Calculated properties

Zr3GeO8 (I-42m), at 3 GPa
functional: MACE-MPA-0+D3(BJ) (machine-learned potential)
volume: 11.1 Å³/atom
measured: Zr3GeO8 (I-42m) at ambient pressure: volume = 10.91 Å³/atom (diffraction)

HgSb2SeSCl2 (Cm)
functional: r²SCAN
volume: 29.0 Å³/atom

ScGeSbSe4 (R3m)
functional: r2SCAN+rVV10
volume: 25.1 Å³/atom

CdHg4Se3STe (C222_1), (010)-plane biaxial strain: -2%
functional: HSE06
volume: 29.4 Å³/atom

CdHgSTe (P3m1), (11-20)-plane biaxial strain: +1.5%
functional: r²SCAN
volume: 30.8 Å³/atom

Cd3HgSe2Te2 (Amm2)
functional: HSE06
volume: 32.2 Å³/atom

NiCuAl2 (Imm2)
functional: MACE-MPA-0 (machine-learned potential)
volume: 12.9 Å³/atom

Ga2SeS (R3m), (0001)-plane biaxial strain: -1%
functional: r2SCAN+D4
volume: 22.8 Å³/atom